Simulation summary

We ran r2SCAN meta-GGA on BaPbTi2O6 in P4/mmm (remark: doubtful) and found that its effective mass of electrons is 0.69 m0.
When InGaAlN3 in P3m1 is calculated with GGA-PBEsol, the elastic stiffness c13 is 98.61 GPa, the elastic stiffness c33 is 337.8 GPa, the elastic stiffness c44 is 65.17 GPa, the Poisson's ratio (Hill) is 0.293, the empirically predicted hardness HV is 12.24 GPa and the polycrystalline longitudinal sound velocity is 6.989 km/s.
When InSbPAs in Pmm2 is calculated with GGA-PBE, the near-Fermi-level density of states (DOS, window half-width ≈ 0.2 eV) is 0.289 states/eV per atom.
We ran GGA-PBE on Hg2Be2S3Se in P3m1 and found that its orientationally averaged effective hole mass (harmonic average) is 0.274 m0, its Hill shear modulus is 24.42 GPa, its VRH-averaged elastic modulus E is 64.56 GPa, its elastic stiffness c11 is 81.14 GPa and its elastic stiffness c12 is 40.42 GPa.
When AlB3P4 in Imm2 is calculated with PET-MAD-S 1.6 (machine-learned potential) (remark: doubtful: it includes the strain energy of another functional's geometry), the formation energy is 0.15 eV atom⁻¹.
When NbMoN2 in Cm (-1% biaxial strain in the (001) plane) is calculated with GGA-PBEsol, the near-Fermi-level density of states (DOS, window half-width ≈ 0.4 eV) is 0.374 states/eV per atom, the energy difference ΔE with respect to the unstrained lattice is 5.123 meV per atom and the mean in-plane stress (negative in compression) is -7.770 GPa.
When gamma-TeO2 in P2_12_12_1 is calculated with GGA-PBE, the effective mass of electrons is 0.71 m0.
When NaBaIn3P4 in P-43m is calculated with PBE+D4 (remark: doubtful), the Hill shear modulus is 3.41 GPa, the VRH-averaged elastic modulus E is 9.97 GPa, the elastic stiffness c11 is 59.80 GPa, the elastic stiffness c12 is 35.04 GPa, the elastic stiffness c44 is 0.85 GPa and the Poisson's ratio (Hill) is 0.462.
In the lab, BN (P63/mmc) at ambient pressure shows a volume of 9.04 Å³/atom (diffraction). When h-BN in P63/mmc (at 0.5 GPa) is calculated with r2SCAN+rVV10, the atomic volume is 8.7 Å3/atom.
When Sr2IrSnO6 in P4/mmm is calculated with SevenNet-0 (machine-learned potential), the bulk modulus K is 145 GPa.
When Cd3InGaO6 in R3m (lattice fixed to that of Cd3InAlO6) is calculated with r2SCAN meta-GGA (remark: doubtful: the gap is so narrow that the bands may be crossed or inverted), the calculated Eg (direct) is 0.080 eV.
When ordered Zn0.5Cd0.5Ga0.5In1.5O4 in R3m is calculated with r2SCAN+D3(BJ) (remark: without LO-TO splitting), the highest-frequency Γ mode without LO–TO splitting is 663 cm^-1.
We ran PBE+D3(BJ) on Sn2PtS5Se in Cm (+1% biaxial strain in the (100) plane) (remark: doubtful: the result may have an error that comes from the set-up or the analysis) and found that its effective mass of electrons is 1.05 m0.
We ran GGA-PBEsol on Sn7Si in Cm (+1.5% biaxial strain in the (001) plane, other dimensions held) and found that its near-Fermi-level density of states (DOS, window half-width ≈ 0.2 eV) is 0.083 states/eV per atom, its energy difference ΔE with respect to the unstrained lattice is 4.685 meV per atom and its mean in-plane stress (negative in compression) is 1.486 GPa.
We ran GGA-PBEsol on ordered Sn0.5Ge0.5O2 in I-4m2 and found that its calculated Eg (direct) is 1.425 eV.
When NiSi in Pmmn (+2.4% [010] uniaxial strain, lateral dimensions fixed) is calculated with GGA-PBE, the near-Fermi-level density of states (DOS, window half-width ≈ 0.2 eV) is 0.295 states/eV per atom, the ⟨vF⟩ is 5.530 10⁵ m/s, the energy difference ΔE with respect to the unstrained lattice is 4.255 meV per atom and the uniaxial stress (+ tensile, − compressive) is 4.752 GPa.
We ran LAK on ZnPbSi in P6_3/mmc and found that its calculated Eg is 0.00 eV.
When Mo (Im-3m) is measured, the volume is 15.57 Å³/atom (diffraction). We ran GGA-PBEsol on Mo in Im-3m and found that its atomic volume is 15.4 Å3/atom.
When PbZn2PAs in P4mm is calculated with HSE06 hybrid DFT, the calculated Eg (direct) is 1.175 eV.
When MoZr5N6 in P-6m2 is calculated with PET-OMAD-S (machine-learned potential), the Hill shear modulus is 129.2 GPa, the VRH-averaged elastic modulus E is 329.6 GPa, the elastic stiffness c11 is 421.8 GPa, the elastic stiffness c12 is 154.5 GPa, the elastic stiffness c13 is 158.5 GPa and the elastic stiffness c33 is 418.6 GPa.
We ran DFT-LDA on Zr12MnCoTe4 in P-62m (+1% biaxial strain in the (0001) plane) and found that its atomic volume is 20.3 Å3/atom.
When EuIn2As2 in P6_3/mmc (uniaxially strained by +1% along [1-100]) is calculated with GGA-PBEsol, the strain averaged over the two transverse directions is -0.297 %.
We ran optB88-vdW on Zr3CN2 in C2/m (ordered C2/m structure with 50% unlike-atom pairs) and found that its near-Fermi-level density of states (DOS, window half-width ≈ 0.4 eV) is 0.282 states/eV per atom.
When SrGaGeH in P3m1 ((10-10) biaxial strain, ε∥ = +2%, ε⊥ = 0) is calculated with GGA-PBEsol, the energy difference ΔE with respect to the unstrained lattice is 5.365 meV per atom and the mean in-plane stress (negative in compression) is 2.148 GPa.
We ran r2SCAN+rVV10 on ordered GaTe0.5Se0.5 in R3m and found that its atomic volume is 27.5 Å3/atom.
We ran PET-MAD-S 1.6 (machine-learned potential) on NaAu3S2 in C2/m and found that its atomic volume is 23.4 Å3/atom.
We ran RPBE on BiFeS3 in R3m and found that its magnetization M is 0.54 μB/atom.
When ordered Zr0.5Ti0.5Nb2N3 in C2 is calculated with SCAN, the near-Fermi-level density of states (DOS, window half-width ≈ 0.4 eV) is 0.355 states/eV per atom.
When NbPCl in P-6m2 is calculated with r2SCAN meta-GGA, the near-Fermi-level density of states (DOS, window half-width ≈ 0.2 eV) is 0.436 states/eV per atom.
When ordered In0.5Ga0.5P0.5Sb0.5 in R3m is calculated with GGA-PBE, the atomic volume is 28.1 Å3/atom.
When a sheet of NiAsS3 (on the lattice of NiPS3) is calculated with GGA-PBEsol, the magnetization M is 0.15 μB/atom.
When LaScSi2O7 in C2 (biaxial ε∥ = -2%, (001) plane) is calculated with GGA-PBE, the energy difference ΔE with respect to the unstrained lattice is 6.897 meV per atom and the mean in-plane stress (negative in compression) is -4.066 GPa.